We ran LDA on a 2D slab of ScSbSe2Te (R3m, No. 160) (layer count 2) and found that its theoretical smallest direct gap is 0.437 eV.

When the (010) face of ordered Cd0.5Zn0.5O (Cm, No. 8) (8.5 Å thick) is calculated with PBEsol, the theoretical smallest direct gap is 0.784 eV.

In the lab, CuInSe2 (I-42d) shows a band gap of 1.05 eV (chalcopyrite). When chalcopyrite CuInSe2 is calculated with HSE06, the theoretical smallest direct gap is 0.750 eV.

When AlNbO4 (Cmmm, No. 65) is calculated with r2SCAN, the theoretical smallest direct gap is 1.891 eV.

Experiment gives Mg0.2Zn0.8O (alloy, Fm-3m) a smallest direct gap of 4.73 eV (film, abstract says band gap). When the (100) face of ordered Mg0.2Zn0.8O (C2/m, No. 12) (13.0 Å thick) is calculated with r²SCAN+D4 (remark: doubtful: the gap is so narrow that the bands may be crossed or inverted), the theoretical smallest direct gap is 0.101 eV.

When the (100) face of ordered Ga0.5Al0.5N (P-4m2, No. 115) (11.0 Å thick) is calculated with PBEsol, the theoretical smallest direct gap is 2.229 eV.

We ran optB88-vdW on the (100) face of SrZrO3 (Pnma, No. 62) (8.7 Å thick) and found that its theoretical smallest direct gap is 3.555 eV.

Experiment gives bulk MgSe (zincblende, F-43m) a band gap of 4.0 eV. We ran HSE06@PBE on the (110) face of rock-salt MgSe (9.7 Å thick) and found that its theoretical smallest direct gap is 1.647 eV.

We ran HSE06@PBE on the (110) face of CaBrCl (P2/m, No. 10) (14.2 Å thick) and found that its theoretical smallest direct gap is 5.892 eV.

In the lab, RuGe0.5Si0.5 (alloy, P213) shows a band gap of 0.2 eV (electrical transport). When ordered RuGe0.5Si0.5 (P21, No. 4) is calculated with HSEsol (remark: doubtful: the step to a band edge, which was taken from another method's bands, may not hold here), the theoretical smallest direct gap is 0.782 eV.

When the (11-20) face of InGaAlAs3 (P3m1, No. 156) (8.3 Å thick) is calculated with PBEsol+D3, the theoretical smallest direct gap is 1.173 eV.

We ran PBEsol on Pb6S5Se (C2/m, No. 12) and found that its theoretical smallest direct gap is 0.148 eV.